Q: What does hybrid DFT (HSE06) give for Ca1 S2 Zn1 in #186?
A: The calculated Eg is 2.85 eV.

Task: estimate the DFT (r2SCAN) result for Ge7 K1 La14 Na1 Te8 in #160.
Answer: calculated Eg 0.00 eV

Q: What does evGW0 give for c-BP?
A: The calculated Eg is 2.22 eV.
As measured, it has a band gap of 2.0 eV (adamantine, 300 K).

Task: estimate the hybrid DFT (HSE06) result for Ba2 Fe1 S4 in #11.
Answer: calculated Eg 0.00 eV

Task: estimate the hybrid DFT (HSE06) result for In1 K2 Na1 Sb2 in #72.
Answer: calculated Eg 1.16 eV

Q: What does r2SCAN+rVV10 give for Al3 P2 Sb1 in #113?
A: The calculated Eg is 1.06 eV.

Task: estimate the hybrid DFT (HSE06) result for KVO3 in Pbcm.
Answer: calculated Eg 4.66 eV
When it is measured, the band gap is 3.1 eV (powder, 295 K, diffuse reflectance).

Task: estimate the hybrid DFT (HSE06) result for Ge1 Li1 S1 Se1 in #14.
Answer: calculated Eg 2.58 eV

Task: estimate the hybrid DFT (HSE06) result for NaAlGe in R-3m.
Answer: calculated Eg 0.21 eV

Task: estimate the DFT (r2SCAN) result for Pb2 Pt1 Se2 in #1.
Answer: calculated Eg 0.24 eV

Task: estimate the hybrid DFT (HSE06) result for Al1 Ir1 O12 W2 Y2 in #4.
Answer: calculated Eg 2.44 eV

Q: What does hybrid DFT (HSE06) give for irarsite (IrAsS) in #198?
A: The calculated Eg is 2.45 eV.